## CaZnPH in P63mc
r2SCAN+rVV10 results
mean electron mass: 0.40 m_e

## ScAlO3 perovskite, C-for-O substitution (C_O) (site 1 of 2), 4.17% C doping
HSE06 results
lattice constant a: 5.207 Å
lattice constant b: 7.334 Å
lattice constant c: 4.925 Å
mean distance from the doped site to its 4 nearest neighbours: 2.113 Å
change in volume per atom: 1.681 %

## Hf2ZrN in Cmmm
SevenNet-l3i5 (machine-learned potential) results
remark: without LO-TO splitting
top optical phonon: 539 cm-1

## La4SbP2Se in P2/m, C substituting for P (site 1 of 2), 1 in 8
HSE06 results
substitution energy: 4.18 eV

## ZnIn2S2Se2 in P1, P-for-Se substitution (P_Se) (site 2 of 2), site fraction 1/10
PBEsol results
substitution energy: 1.90 eV

## CaPt4Si2 in P42/mnm, neutral Pt-on-Si antisite, 28-atom cell
HSE06 results
density of states within about 0.4 eV of the Fermi level: 0.304 states/eV per atom

## In4Se3S, Ga substituting for In (site 1 of 4) in a sheet, 6.25% Ga
PBEsol results
remark: doubtful
ionization energy: 6.09 eV

## Ag2CrBr6 in R-3, atomically thin sheet, 2-layer
r²SCAN results
remark: doubtful: the smearing may have much effect on the result
net moment: 0.21 μB/atom

## FrAgF5 in C2/m
HSE06 results
density of states within about 0.2 eV of the Fermi level: 0.060 states/eV per atom

## Sr2Cu(101) surface in I4/mcm, 12.9 Å thin film
r²SCAN results
density of states within about 0.2 eV of the Fermi level: 0.743 states/eV per atom

## FeC6Sn2N6 in P-3, sheet, 1 layer
r2SCAN+D3(BJ) results
ionization energy: 5.72 eV

## Ca5Mg4Al in P4/mmm
TM results
remark: doubtful: it includes the strain energy of another functional's geometry
energy of formation: -0.09 eV/atom

## Sc2MnTiO6 in R3
PBEsol+DMFT results
largest lasting moment of a d shell in the paramagnet: 4.787 μB
largest instantaneous moment of a d shell: 4.809 μB

## ordered Mg0.75Zn0.25O in P-43m, Cl-for-O substitution (Cl_O), site fraction 1/16
PBEsol results
computed widest gap near the Fermi level: 2.498 eV
computed gap between filled and empty levels: 0.000 eV

## 1T-NbS2 in P-3m1, Se-for-S substitution (Se_S), site fraction 1/18
LDA results
remark: doubtful: it includes the strain energy of another functional's geometry
substitution energy: 0.54 eV

## Ti5NbRu6 in Immm
PET-MAD-S 1.6 (machine-learned potential) results
volume: 14.8 Å³/atom

## Nb2WTiC4 in R3m, (11-20) surface, 6.2 Å film
r²SCAN results
mean distance to the nearest neighbour: 2.069 Å
distance between the film's outermost nuclei: 4.726 Å
shortest distance between two atoms: 1.993 Å

## Ba2Pd6AuB in R-3m, Co-for-Pd substitution (Co_Pd), site fraction 1/24
r2SCAN+rVV10 results
density of states within about 0.4 eV of the Fermi level: 0.280 states/eV per atom
spin polarisation near the Fermi level: -5.67 %
net spin moment of the cell: 1.785 μB
largest spin moment on one atom: 1.830 μB

## LuIrSn(10-10) surface in P-62m, 6.4 Å thin film
BEEF-vdW results
density of states within about 0.2 eV of the Fermi level: 0.888 states/eV per atom

## AgAlO2 in P6_3/mmc, P-for-O substitution (P_O), site fraction 1/16
HSE06 results
computed widest gap near the Fermi level: 0.803 eV
computed gap between filled and empty levels: 0.000 eV
experiment: AgAlO2 (Pna21): optical gap = 2.95 eV (at an unstated temperature, on a powder)

## AgZn2Ga(11-20) surface in R3m, 8.7 Å thin film
TM results
remark: doubtful
density of states within about 0.2 eV of the Fermi level: 0.318 states/eV per atom

## ordered Zr0.5Ti0.5SnSe4 in P3m1, Bi-for-Sn substitution (Bi_Sn) (site 2 of 2), site fraction 1/6
r2SCAN+D3(BJ) results
substitution energy: 1.09 eV

## ZrTi2VSi8 in Amm2, neutral Si vacancy (next to 4 Si, 2 Ti and 2 V), 36-atom cell
vdW-DF3-opt1 results
density of states within about 0.4 eV of the Fermi level: 0.338 states/eV per atom

## Sr2Ag3In6 in P-62m
HSE06 results
density of states within about 0.4 eV of the Fermi level: 0.333 states/eV per atom

## B2 YbIn, neutral Xe interstitial defect (Xe_i), supercell size: 32 atoms, reference: pure elements
SG4 results
remark: doubtful: it includes the strain energy of another functional's geometry
defect formation energy: 5.64 eV

## Zr4Co3NiBi4 in P-43m
PBEsol results
bulk modulus: 130 GPa

## Mg4VN4 in P-43m, C-for-N substitution (C_N), 25% C doping
PBEsol results
lattice constant a: 4.803 Å
mean distance from the doped site to its 5 nearest neighbours: 2.186 Å
change in volume per atom: 1.642 %

## TaPd(110) surface in P4/mmm, 11.8 Å thin film
mBEEF results
work function: 4.31 eV

## FePd3Au in C2/c
MACE-MPA-0 (machine-learned potential) results
remark: without LO-TO splitting
top optical phonon: 202 cm-1

## Co8Ni in I4/mmm, neutral Co vacancy (next to 11 Co and 1 Ni), 27-atom cell, Ni-rich
HSE06 results
remark: doubtful: it includes the strain energy of another functional's geometry
defect formation energy: 1.26 eV

## La4AsTe7 in P-4m2, neutral Te vacancy (V_Te) (site 3 of 5), supercell size: 24 atoms, reference: pure elements
PET-OMAD-S (machine-learned potential) results
defect formation energy: 0.03 eV

## TaW2Mo8 in C2/m, (110) surface, 8.3 Å film
PBEsol results
density of states within about 0.2 eV of the Fermi level: 0.915 states/eV per atom